When MnZn (Pm-3m) is measured, the volume is 14.47 Å³/atom (diffraction). r²SCAN predicts that CsCl-type MnZn has a volume per atom of 14.1 Å3/atom.